Computed values

[GGA-PBE] Al3As2Sb (P3m1): calculated E_gap = 0.7 eV
[PW91] Al2NiMn (P4/mmm): calculated E_gap = 0.0 eV
[GGA-PBE] NbFePb2O6 (P4/mmm), +2% [001] uniaxial strain, lateral dimensions fixed (remark: not the ground state): mean NN distance = 2.139 angstrom, minimum first-shell distance around Fe = 1.994 angstrom, distance from iron to the furthest atom in its first coordination sphere = 2.175 angstrom
[r²SCAN] HfO2 (hafnium oxide) (C2/m) (remark: doubtful: it includes the strain energy of another functional's geometry): energy relative to anatase = 51.39 meV/atom
[GGA-PBE] hexagonal tungsten carbide (P-6m2), at 8 gigapascals: volume = 10 Å³/atom; vs observed: WC (P-6m2) at ambient pressure: volume = 10.38 Å³/atom (300 K, diffraction)
[r²SCAN] AlGa2N3 (Imm2): calculated E_gap = 2.7 eV; vs observed: AlGa2N3 (alloy, P63mc): band gap = 4.09 eV (film, photoluminescence peak)
[GGA-PBE] ordered Sn0.75Ge0.25 (P-4m2): volume = 33 Å³/atom
[PBE+D3(BJ)] MoW2NbS8 (P3m1), biaxially strained by -2% in the (0001) plane: volume = 17 Å³/atom
[Stillinger-Weber (force field)] Hg3Zn2Se2Te3 (R3m): lowest zone-center optical phonon frequency (negative if imaginary) = 26.10 1/cm
[GGA-PBE] ordered Na0.5Li0.5Si (C2/c): average distance from the Si site to the atoms in its nearest-neighbour shell = 2.155 angstrom
[GW (G0W0@PBE)] AlSc2YN4 (P2/m): calculated E_gap = 0.9 eV
[TPSS] ordered Li3OCl0.5Br0.5 (P4/mmm), biaxially strained by -1% in the (001) plane: calculated min. direct gap = 4.796 eV